First-principles data

formula & symmetry & system & theory & remark & result & measured \\
\hline
Hf$_{2}$NbO$_{6}$ (hafnium niobium oxide) & P$\bar{3}$m1 & -3% (0001) biaxial strain & DFT-PBEsol & - & V/N 10 Å³ per atom & - \\
H$_{3}$TeCCl$_{3}$ & P2$_{1}$/c & uniaxial strain ∥ [010]: +2% & r²SCAN+D3(BJ) & - & V/N 19 Å³ per atom & unstrained H3TeCCl3 (P21/c): volume = 18.84 Å³/atom (diffraction) \\
Na & Im$\bar{3}$m & - & PBEsol+SOC & - & V/N 36 Å³ per atom & volume = 37.71 Å³/atom (5 K, diffraction) \\
ordered RbCsSe$_{1.5}$S$_{1.5}$ & Cm & - & DFT-PBE & - & D$_{calc}$ 3.518 g/cm3; average distance from each atom to its closest neighbor 2.741 Å; cell length a 10.98 Å; unit-cell edge length b 7.964 Å; c lattice constant 8.310 Å; β angle of the conventional unit cell 90.10 deg & - \\
beta-Si$_{3}$N$_{4}$ & - & uniaxial strain ∥ [1$\bar{1}$00]: -2% & DFT-r2SCAN & without LO-TO splitting & highest Γ-point phonon frequency 1079 1/cm & unstrained Si3N4 (P63/m): highest zone-centre phonon = 1047 cm⁻¹ (Raman) \\
BiGaO$_{3}$ (bismuth gallium oxide) & R$\bar{3}$ & - & DFT-PBEsol & - & theoretical direct band gap 3.012 eV & - \\
TaNb2TiCo8 & P3m1 & - & PET-OMat-S (machine-learned potential) & - & V/N 13 Å³ per atom & - \\
SrPbTi$_{2}$O$_{6}$ (strontium lead titanium oxide) & I4mm & - & rSCAN & doubtful & conduction-band effective mass 0.77 mₑ & - \\
Ti$_{3}$W$_{2}$VN$_{6}$ (titanium tungsten vanadium nitride) & Amm2 & - & DFT-r2SCAN & - & V/N 10 Å³ per atom & - \\
AsI$_{3}$ & - & sheet, +1% equibiaxial in-plane strain & DFT-PBEsol & - & average distance from each atom to its closest neighbor 2.849 Å; thickness d from the bottommost to the topmost atom 3.305 Å; min. As–1NN distance 2.849 Å; d$_{max}$ from As to its first coordination shell 2.849 Å & - \\
ZrSi$_{3}$O$_{8}$ & P3 & at the lattice parameters of TiSi$_{3}$O$_{8}$ & DFT-PBE & - & min. optical phonon freq. at Γ (imag. as negative) -72.70 1/cm; relative permittivity ε$_{r}$ (electronic contribution, averaged over directions) 2.340; zero-frequency electronic refractive index (directional average) 1.530; birefringence n$_{∥}$ − n$_{⊥}$ relative to the optic axis -0.009 & - \\
2H-Si$_{0.5}$Ge$_{0.5}$ & - & +0.8% (10$\bar{1}$0) biaxial strain & PBE0 & - & theoretical E$_{g}$ 1.6 eV & Si0.5Ge0.5 (alloy, amorphous): optical gap = 1.45 eV (film, hydrogenated a-Si,Ge:H, about 50 at.% Ge, glow discharge, Tauc plot) \\